{"formula": "ZnCd3As4P4", "sg": "No. 1", "xc": "DFT (LDA)", "conduction-band effective mass [m_e]": 0.23}
{"formula": "S", "sg": "No. 67", "case": "under 8 GPa", "xc": "DFT (LDA)", "volume [A^3/atom]": 18, "lab value": "S (Fddd) at ambient pressure: volume = 25.78 Å³/atom (diffraction)"}
{"formula": "IrSnSe4", "sg": "No. 2", "xc": "HSE06+D3(BJ)", "computed Eg [eV]": 0.0}
{"formula": "uzonite (As4S5)", "xc": "r2SCAN+D3(BJ)", "unit-cell parameter a [angstrom]": 7.168, "lattice constant b [angstrom]": 8.101, "cell length c [angstrom]": 7.977, "D_calc [g cm⁻³]": 3.362, "average nearest-neighbor distance ⟨dNN⟩ [angstrom]": 2.252, "β (conventional cell) [degrees]": 101.2, "lab value": "a = 7.973, b = 8.096, c = 7.148 Å (single crystal, single-crystal X-ray diffraction, on the paper's own axes), density = 3.385 g/cm³ (uzonite)"}
{"formula": "FrScO2", "sg": "P63/mmc", "xc": "DFT-r2SCAN", "remark": "without LO-TO splitting", "top zone-centre optical mode [cm⁻¹]": 551}
{"formula": "H2InCl5", "sg": "No. 1", "xc": "rVV10", "remark": "without LO-TO splitting", "top zone-centre optical mode [cm⁻¹]": 2600}
{"formula": "In4AlGaN6", "sg": "Pm", "case": "+1% uniaxial strain along [100]", "xc": "DFT-r2SCAN", "computed Eg [eV]": 0.5}
{"formula": "LiK2AlCl6", "sg": "No. 225", "xc": "DFT-r2SCAN", "conduction-band effective mass [m_e]": 0.59}